Calculations on CaZnTe2 (P-31m) with AM05 yield a maximum phonon frequency at Γ (simulation cell) of 238.2 cm⁻¹.

Calculations on orthorhombic Y2Cu2Ga (Cmmm) with HSEsol yield an average DOS within approximately ±0.2 eV of the Fermi level of 0.457 states/eV per atom.

Calculations on orthorhombic BaCaHf2O6 (Imm2) (on the lattice of SrCaHf2O6) with LDA yield a theoretical direct band gap of 4.032 eV.

Calculations on rhombohedral Pd4AgAu3 (R-3m) with LDA (remark: doubtful: it includes the strain energy of another functional's geometry) yield a ΔE_mix vs. R-3m PdAg and R-3m PdAu of -11.02 meV/atom.

Calculations on RbS3Br (R3m) with PBEsol yield a theoretical band gap of 1.45 eV.

Calculations on tetragonal Mg2Pd (I4/mcm) with r2SCAN yield a phonon-induced electrical resistivity parallel to the basal plane at room temperature of 7.478 μΩ-cm, a phonon-limited resistivity along the c axis at room temperature of 15.24 μΩ-cm, a dimensionless electron–phonon coupling λel-ph of 0.184 and an electronic mean free path ℓ at room temperature of 20.81 nm.

Calculations on tetragonal MgAg2SiSe4 (I-42m) with PBEsol+D3(BJ)-ATM (remark: doubtful) yield a directionally averaged hole effective mass (harmonic mean) of 0.288 m_e.

With sX-LDA, we obtain for tetragonal In2S2Se (I41md) a theoretical band gap of 2.23 eV.

With SevenNet-0+D3(BJ) (machine-learned potential), we obtain for AcScTeO6 (P312) an atomic volume of 14.9 Å3/atom.

Calculations on Si6C3Sn2Ge (Fmm2) with HSE06 yield an electron effective mass of 0.21 m_e.

Calculations on BaCa2S3 (Immm) with PET-OMat-S (machine-learned potential) yield a Hill shear modulus of 22.35 GPa, a VRH Young's modulus of 57.14 GPa, an isotropic Poisson ratio (VRH) of 0.279, an isotropic aggregate VP of 4.844 km s⁻¹, a shear sound speed (polycrystalline) of 2.684 km s⁻¹ and a Debye temperature (elastic) of 293.2 K.

In the lab, TiO2 (Pbcn) shows a band gap of 3.18 eV (powder, nanostructure, valence-loss EELS and UV-VIS diffuse reflectance). Calculations on TiO2-II (Pbcn) (-1.2% uniaxial strain along [010]) with HISS yield a theoretical band gap of 4.97 eV.